Simulation summary

We ran PET-OMat-S+D3(BJ) (machine-learned potential) on W2S3Te in Pmc21 and found that its minimum optical phonon frequency ω_min at the Γ point (imaginary modes negative) is 23.17 1/cm. When ordered WS0.5Se1.5 in No. 31 ((001) biaxial strain, ε = -0.75%) is calculated with PBE+D3(BJ), the minimum optical phonon frequency ω_min at the Γ point (imaginary modes negative) is 27.11 1/cm, the orientationally averaged electronic relative permittivity ε_r,∞ is 12.72 and the zero-frequency electronic refractive index (directional average) is 3.567. When CuZn4 in No. 12 is calculated with MACE-MPA-0 (machine-learned potential), the minimum optical phonon frequency ω_min at the Γ point (imaginary modes negative) is 65.76 1/cm. When InAlAsSb in Pmm2 (+3.6% uniaxial strain along [001], other dimensions held) is calculated with MACE-MPA-0+D3(BJ) (machine-learned potential), the minimum optical phonon frequency ω_min at the Γ point (imaginary modes negative) is 56.73 1/cm. When rhombohedral LaAlO3 is calculated with DFT-PBE, the minimum optical phonon frequency ω_min at the Γ point (imaginary modes negative) is 27.15 1/cm, the orientationally averaged electronic relative permittivity ε_r,∞ is 4.704, the zero-frequency electronic refractive index (directional average) is 2.169 and the optical anisotropy Δn (n_e − n_o) is -0.021. Experiment gives LaAlO3 (R-3c) an electronic permittivity of 4.51 (perovskite, single crystal, FTIR reflectivity with factorized TO-LO fit) and a refractive index of 2 (at 1240 nm, spectroscopic ellipsometry). We ran PET-OMat-S (machine-learned potential) on In6PSb5 in P-4m2 and found that its minimum optical phonon frequency ω_min at the Γ point (imaginary modes negative) is 29.56 1/cm. When cubic BaSnO3 (uniaxial [111] strain of +1%) is calculated with rigid-ion Morse (force field), the minimum optical phonon frequency ω_min at the Γ point (imaginary modes negative) is 135.4 1/cm. When ordered CdS0.5Se0.5 in No. 115 (same cell size and shape as Hg2SSe) is calculated with revPBE, the minimum optical phonon frequency ω_min at the Γ point (imaginary modes negative) is 51.84 1/cm.